Calculated properties

Q: What does rVV10 give for monoclinic HPbSI in C2/m?
A: The highest phonon frequency at q = 0 for the cell used in the calculation is 2544 cm-1.

Q: What does DFT (PBEsol) give for orthorhombic B₄P₃Sb in Amm2?
A: The volume per atom is 13.1 Å3/atom.

Q: What does BLYP give for Cu2SiSe3 in Cmc21 (remark: doubtful: it includes the strain energy of another functional's geometry)?
A: The heat of formation is -0.26 eV per atom.

Task: estimate the DFT (PBEsol) result for trigonal Ba₂CaSe₃ in P3̄m1.
Answer: bulk modulus B0 43 GPa

Task: estimate the BEEF-vdW result for tetragonal HfZrN₂O in I4mm (remark: without LO-TO splitting).
Answer: highest Γ-point phonon frequency 752 cm-1

Task: estimate the r2SCAN meta-GGA result for InAl2P2As in I-4m2 (-1.5% biaxial strain in the (110) plane).
Answer: strain energy Es 3.892 meV/atom and average of the two in-plane principal stresses (tension taken as positive) -1.835 GPa

Task: estimate the DFT (PBEsol) result for tetragonal La₂Pd₂O₅ in P4₂/m.
Answer: heat of formation -2.25 eV per atom

Q: What does HSE06 hybrid DFT give for CaAg2In in Fm-3m?
A: The theoretical band gap Eg is 0.00 eV.

Q: What does PET-OMat-S (machine-learned potential) give for hexagonal InGaO₃ (under uniaxial strain of -2.25% in the [112̄0] direction)?
A: The volume per atom is 11.9 Å3/atom.
In the lab, unstrained InGaO3 (P63/mmc) shows a volume of 11.42 Å³/atom (diffraction).

Task: estimate the r2SCAN meta-GGA result for MgY4Se7 in Cm (+2% uniaxial strain along [010]).
Answer: direction-averaged n(0) 2.676

Q: What does optPBE-vdW give for orthorhombic TiHfNi in Fmmm?
A: The DOS within ~0.2 eV of EF is 1.180 states/eV per atom.

Task: estimate the DFT (PBEsol) result for rhombohedral WNi₄ in R3̄m.
Answer: lowest zone-center optical phonon frequency (negative if imaginary) 75.19 cm-1

Task: estimate the DFT (PBEsol) result for HgZnSeTe in R3m (remark: without LO-TO splitting).
Answer: highest Γ-point phonon frequency 216 cm-1

Task: estimate the PET-OMat-S (machine-learned potential) result for orthorhombic TaMo₂WN₄ in Amm2.
Answer: Voigt–Reuss–Hill shear modulus 165.4 GPa, polycrystalline Young's modulus (Hill) 430.1 GPa, highest phonon frequency at q = 0 for the cell used in the calculation 627.0 cm-1, ΔH_mix relative to Mo₃WN₄ (P6̄m2) and Ta₃WN₄ (P6̄m2) -17.01 meV/atom, VRH Poisson's ratio 0.300 and polycrystalline longitudinal sound velocity 6.891 km s⁻¹

Task: estimate the r2SCAN meta-GGA result for cubic InSnSb in F4̄3m (at the lattice parameters of InSnBi).
Answer: lowest zone-center optical phonon frequency (negative if imaginary) 60.51 cm-1

Task: estimate the BEEF-vdW result for Al5P3As2 in R3m.
Answer: heat of formation -0.58 eV per atom

Q: What does HSE06 hybrid DFT give for monoclinic Sc₂TaNbSe₈ in C2?
A: The volume per atom is 23.0 Å3/atom.

Task: estimate the TM result for hexagonal Ti₃Ir₂CoAl₃ in P6̄2m.
Answer: DOS within ~0.2 eV of EF 0.455 states/eV per atom, near-EF spin polarization 23.23 % and largest local spin magnetic moment μ_spin 0.438 μ_B

Task: estimate the r2SCAN meta-GGA result for orthorhombic Y₂ZrScP₂ in Immm (-0.8% isotropic strain within the (001) plane).
Answer: DOS within ~0.2 eV of EF 1.033 states/eV per atom, strain energy Es 1.492 meV/atom and average of the two in-plane principal stresses (tension taken as positive) -1.476 GPa

Q: What does PET-OMAD-S (machine-learned potential) give for trigonal BaTiV₂O₈ in P3̄m1?
A: The lowest zone-center optical phonon frequency (negative if imaginary) is 24.31 cm-1.

Q: What does PET-OMAD-S (machine-learned potential) give for orthorhombic TiRuW₂N₄ in Amm2?
A: The lowest zone-center optical phonon frequency (negative if imaginary) is -46.40 cm-1.

Q: What does PET-OMAD-S (machine-learned potential) give for orthorhombic Ca₃MgAg₅La₃ in Imm2?
A: The polycrystalline transverse sound velocity is 1.760 km s⁻¹ and the Debye temperature derived from elastic moduli is 197.2 K.

Q: What does HSE06 hybrid DFT give for cubic Ti₄N in Pm3̄m (at the lattice parameters of Zr₄N)?
A: The near-EF spin polarization is -9.66 % and the largest local spin magnetic moment μ_spin is 1.578 μ_B.

Task: estimate the GAM result for tetragonal InGaSbN in P4/nmm.
Answer: DOS within ~0.2 eV of EF 0.272 states/eV per atom

Task: estimate the HISS+SOC result for tetragonal Cs₂Li₄Br₅Cl in I4̄2m.
Answer: electron effective mass m* 0.37 m0

Task: estimate the rSCAN result for trigonal InAl₂As₃ in P3m1 (remark: doubtful: it includes the strain energy of another functional's geometry).
Answer: heat of formation -0.54 eV per atom

Task: estimate the r2SCAN meta-GGA result for rhombohedral KNbO3 in R3m (+2.4% biaxial strain in the (11-20) plane).
Answer: theoretical direct band gap 3.683 eV

Q: What does DFT (PBEsol) give for monoclinic Cs₂KCo₃Se₆ in C2/m (-1.2% isotropic strain within the (100) plane)?
A: The volume per atom is 21.8 Å3/atom.

Q: What does DFT-LDA give for tetragonal ZrGaAl₂ in I4/mmm (pressure: 5 GPa) (remark: without LO-TO splitting)?
A: The highest Γ-point phonon frequency is 322 cm-1.

Task: estimate the HSE06 hybrid DFT result for monoclinic PbGe₃O₈ in P2/m (at the lattice parameters of SnGe₃O₈).
Answer: theoretical band gap Eg 2.55 eV

Task: estimate the AM05 result for monoclinic TlRbBi₂S₄ in C2.
Answer: heat of formation -0.61 eV per atom

Task: estimate the DFT (PBEsol) result for Ag3TiF7 in R3m (+1% uniaxial strain along [11-20]) (remark: without LO-TO splitting).
Answer: highest Γ-point phonon frequency 538 cm-1